DFT results

We ran GGA-PBEsol on TiZrHf₂O₈ (space group Amm2, no. 38) and found that its cell volume per atom is 11 Å³ per atom. In experiments on SrTiO3 (Pm-3m), the highest zone-centre phonon is 546 cm⁻¹ (cubic perovskite, earlier experimental reports). When cubic SrTiO3 (space group Pm-3m) is calculated with GGA-PBEsol (remark: without LO-TO splitting), the top zone-centre optical mode is 535 cm⁻¹.